DFT results

Crystal & Space group & Case & measured & Method & Remark & Result \\
\hline
Li$_{2}$MnAs$_{2}$O$_{7}$ & #15 & - & - & PBE+U & - & largest spin moment on one atom 4.610 μB \\
Ba$_{3}$HfMn$_{2}$O$_{9}$ & #164 & - & - & r2SCAN & - & largest spin moment on one atom 2.762 μB \\
AuFeClBr$_{3}$ & #1 & - & - & N12 & - & largest spin moment on one atom 3.486 μB \\
CuSiO$_{3}$ & #51 & - & - & HSE06+D3(BJ) & not the ground state & largest spin moment on one atom 0.752 μB \\
ordered MoVS$_{0.5}$Te$_{3.5}$ & #156 & under uniaxial strain of +1% in the [0001] direction & - & HSE06+D3(BJ) & - & largest spin moment on one atom 1.417 μB \\
Rb2MgMnF6 & Fm-3m & spins alternating (111) planes & - & r2SCAN & - & largest spin moment on one atom 4.617 μB; energy relative to the ferromagnetic start -0.65 meV per Mn atom \\
RePt$_{3}$S$_{8}$ & #12 & - & - & HSE06 & - & largest spin moment on one atom 2.086 μB \\
PdNiF$_{6}$ & #148 & up-up-down-down magnetic structure & - & AM05 & - & largest spin moment on one atom 1.495 μB; energy relative to the parallel start 13.10 meV per Ni atom \\
Cs2FeF5 & P4/mmm & on the lattice of Rb2FeF5 & - & LDA+U & - & largest spin moment on one atom 4.260 μB \\
LiFeI$_{4}$ & #10 & AFM, alternating (001) planes & - & r2SCAN+rVV10 & doubtful: a label or description may not fit the structure that was computed & largest spin moment on one atom 3.782 μB; energy relative to the ferromagnetic start -18.67 meV per Fe atom \\
Cs$_{2}$MnI$_{6}$ & #225 & - & - & r2SCAN & - & largest spin moment on one atom 3.745 μB \\
FeIn4 & Im-3m & - & - & PBEsol+SOC & - & largest spin moment on one atom 1.872 μB; largest orbital moment on one atom, in size 0.061 μB \\
Cr$_{3}$GaTiSe$_{8}$ & #160 & moments aligned ↑↑↓ & - & PBEsol & - & largest spin moment on one atom 2.721 μB; energy relative to the parallel start 24.07 meV per Cr atom \\
Ag$_{2}$Cr$_{2}$SnS$_{6}$ & #5 & - & - & PBEsol & - & largest spin moment on one atom 2.799 μB; energy relative to the C2/m order with 67% unlike pairs -0.439 meV/atom \\
FeCo2PtN & P4/mmm & - & - & HSE12 & - & largest spin moment on one atom 3.384 μB \\
ZrCrSb & Pnma & - & - & TM & - & largest spin moment on one atom 3.016 μB \\
CuZrF$_{6}$ & #13 & - & - & TASK & - & largest spin moment on one atom 0.829 μB \\
Lu2FeAs2 & Cmc21 & - & - & PBE & - & largest spin moment on one atom 1.670 μB \\
rhombohedral Ba2 La1 O6 Ru1 & #148 & +3% uniaxial strain along [0001] & unstrained Ba2 La1 O6 Ru1 (P-1): ordered moment 1.96 μB (powder, for Ru, neutron diffraction) & r2SCAN & - & largest spin moment on one atom 2.101 μB; energy relative to the unstrained cell 3.802 meV/atom; uniaxial stress, positive in tension 2.483 GPa \\
CsKMoOF5 & Imm2 & -1% biaxial strain in the (010) plane & - & PBEsol & - & largest spin moment on one atom 0.849 μB; energy relative to the unstrained cell 0.618 meV/atom; mean in-plane stress, positive in tension -0.186 GPa \\
Li$_{14}$Mn$_{2}$O$_{9}$ & #147 & +3% (0001) biaxial strain, out-of-plane dimension fixed & - & HSE06 & - & largest spin moment on one atom 4.115 μB; energy relative to the unstrained cell 9.100 meV/atom; mean in-plane stress, positive in tension 4.852 GPa \\
CsVAs2O7 & C2 & - & - & WC & - & largest spin moment on one atom 1.753 μB \\
CrPt$_{5}$ & #123 & +1% (001) biaxial strain, out-of-plane dimension fixed & - & LDA & doubtful & largest spin moment on one atom 0.004 μB \\
Mo3Fe & Pm-3n & - & - & r2SCAN & - & largest spin moment on one atom 2.607 μB; Poisson's ratio (Hill average) 0.300; longitudinal speed of sound in a polycrystal 6.271 km/s; transverse speed of sound in a polycrystal 3.350 km/s; elastic Debye temperature 454.6 K \\
MnPd5Bi & P4/mmm & spins up-up-down & - & optB86b-vdW & - & largest spin moment on one atom 3.935 μB \\
Gd$_{3}$In$_{5}$O$_{12}$ & #230 & - & - & mTASK & - & largest spin moment on one atom 6.781 μB \\
VWS3Se & P3m1 & - & - & sX-LDA & - & largest spin moment on one atom 1.658 μB \\
rhombohedral Fe1 O3 Tl1 & #148 & +0.75% shear strain between [1-100] and [11-20] & - & HSE06 & - & largest spin moment on one atom 2.874 μB \\
Ba$_{2}$RuZnO$_{6}$ & #225 & - & - & HSE06 & not the ground state & largest spin moment on one atom 1.139 μB \\
NpCu$_{4}$Al$_{8}$ & #139 & (001) plane strained biaxially by +1.5% & - & r2SCAN & doubtful: the result may have an error that comes from the set-up or the analysis & largest spin moment on one atom 3.789 μB \\
Cu3SF8 & C222 & - & - & r2SCAN & - & largest spin moment on one atom 0.360 μB \\
C$_{6}$H$_{8}$Cl$_{6}$Cu$_{2}$N$_{4}$ & #2 & (001) plane strained biaxially by -2.4% & - & SOGGA11 & not the ground state & largest spin moment on one atom 0.537 μB \\